Computed values

Formula & Symmetry & System & Theory & Remark & Atomic volume [Å³/atom] & experimental value \\
\hline
intermetallic Ti3MnFe2 & P4/mmm, tetragonal & pressure: 8 GPa & HSE06 & - & 12.4 & - \\
Al6P5As & C222, orthorhombic & +2.4% [010] uniaxial strain & r2SCAN & - & 21.0 & - \\
lead molybdenum fluoride (PbMoF6) & R-3, rhombohedral & - & r2SCAN & doubtful: the cell isn't fully relaxed & 17.0 & - \\
magnesium cadmium telluride (MgCd2Te3) & Cmc2_1, orthorhombic & -2.25% [001] uniaxial strain & MACE-MPA-0 (machine-learned potential) & - & 35.8 & - \\
rubidium cadmium iridium hydride (RbCdIrH6) & F-43m, cubic & - & N12 & - & 11.5 & - \\
yttrium indium gallium nitride (Y2InGaN4) & Amm2, orthorhombic & - & PET-MAD-S 1.6+D3(BJ) (machine-learned potential) & - & 15.6 & - \\
Hg2ZnSeTe2 & Cm, monoclinic & - & PBEsol & - & 30.2 & - \\
KICl2 & P6_3/mmc, hexagonal & - & r2SCAN+SOC & - & 41.7 & KICl2 (P21/c): volume = 33.47 Å³/atom (diffraction) \\
NiAs-type BeTe & P6_3/mmc, hexagonal & - & PBEsol & - & 18.7 & - \\
zinc lead bismuth antimonide (ZnPbBiSb) & Cc, monoclinic & - & HSE06 & - & 34.6 & - \\
MnP-type PtSi & - & -2% [001] uniaxial strain & mBEEF & - & 14.5 & unstrained PtSi (Pnma): volume = 14.79 Å³/atom (diffraction) \\
lithium sodium tantalum sulfide (Li2NaTaS4) & P-42m, tetragonal & biaxially strained by +3% in the (001) plane & LDA & - & 31.0 & - \\